Computed values

Ta2Li [No. 11], external pressure of 10 GPa / r2SCAN+SOC / mean atomic volume 16.0 A^3/atom
PtPd [No. 187] / PET-OMat-S (machine-learned potential) / mean atomic volume 15.5 A^3/atom
SnSi6C [No. 111], +2.4% (001) biaxial strain / MS2 / mean atomic volume 19.0 A^3/atom
LiZn2GaPb [No. 119] / PBEsol / mean atomic volume 21.0 A^3/atom
h-BN-type magnesium oxide, -1.5% (11-20) biaxial strain / rigid-ion Morse (force field) / mean atomic volume 11.2 A^3/atom; vs experiment: unstrained MgO (Fm-3m): volume 9.35 Å³/atom (300 K, diffraction)
BaSr2Zn3O6 [C2], at 4.5 GPa / PET-OMAD-S (machine-learned potential) / mean atomic volume 14.8 A^3/atom
Sc3NiZn2 [No. 123] / r2SCAN+rVV10 / mean atomic volume 17.3 A^3/atom
ordered Mg0.5Hg0.5Se0.5Te0.5 [No. 8] / HISS / mean atomic volume 30.7 A^3/atom
Cd4HgSeTe4 [R3m] / r²SCAN / mean atomic volume 34.0 A^3/atom
Sr2PdAg [No. 160] / r2SCAN+D3(BJ) / mean atomic volume 34.3 A^3/atom
MgGa2Ge2 [I4/mmm] / HSE06 / mean atomic volume 20.6 A^3/atom
TlIn3H4O4 [No. 1] / r2SCAN+D3(BJ) / mean atomic volume 15.2 A^3/atom
PtRhAl2 [No. 225] / PET-OMAD-S (machine-learned potential) / mean atomic volume 13.7 A^3/atom
CaAuAs [No. 186] / r²SCAN (remark: doubtful) / mean atomic volume 22.5 A^3/atom
FeNi2HgN [No. 123] / r²SCAN / mean atomic volume 11.7 A^3/atom
SnGeO2 [P21] / rev-vdW-DF2 / mean atomic volume 16.4 A^3/atom
LaZr3Al8 [No. 156] / PBEsol / mean atomic volume 18.5 A^3/atom
CaLa2Ga3 [No. 123] / PBEsol / mean atomic volume 24.9 A^3/atom
CaTi2Ir2 [I4/mmm] / HSE12s / mean atomic volume 19.2 A^3/atom
zirconium molybdate (ZrMo2O8) [No. 31], uniaxial strain ε = +2% along [010] / PBEsol / mean atomic volume 18.2 A^3/atom; vs experiment: unstrained ZrMo2O8 (Pmn21): volume 17.87 Å³/atom (diffraction)
Hf2SnSb3 [P-4m2], +0.75% biaxial strain in the (100) plane / PET-OMAD-S (machine-learned potential) / mean atomic volume 23.4 A^3/atom
ordered Sr0.75Ca0.25RuP [No. 107] / PET-OMat-S (machine-learned potential) / mean atomic volume 23.8 A^3/atom
ordered Sc0.25In0.375Ga0.375N [No. 156] / HSE06 / mean atomic volume 13.6 A^3/atom
KLiCdTe2 [No. 156] / PET-MAD-S 1.6 (machine-learned potential) / mean atomic volume 31.8 A^3/atom
ordered Cd0.5Zn0.5Se [No. 156] / PET-OMAD-S (machine-learned potential) / mean atomic volume 25.2 A^3/atom
ZrAgAl [No. 187], uniaxial strain ε = -0.75% along [0001] / BLYP / mean atomic volume 19.8 A^3/atom
SnGe2Pb5 [No. 160] / SevenNet-l3i5 (machine-learned potential) (remark: doubtful: it relaxed to a cell whose proportions differ from the given one's by over 8%) / mean atomic volume 37.4 A^3/atom
ordered Ta0.5Nb0.5W [No. 44] / optB86b-vdW / mean atomic volume 16.8 A^3/atom
La3CuGeSe7 [No. 173] / HSE06 / mean atomic volume 25.8 A^3/atom; vs experiment: volume 25.46 Å³/atom (diffraction)
CaZn2As2 [No. 164] / r²SCAN / mean atomic volume 20.9 A^3/atom; vs experiment: volume 21.03 Å³/atom (diffraction)
ordered Ta0.5Nb0.5PtPd4 [No. 12], uniaxial strain ε = +4.5% along [100] / r²SCAN / mean atomic volume 15.5 A^3/atom
SbS2 [No. 12], -0.5% (001) biaxial strain / LDA / mean atomic volume 21.7 A^3/atom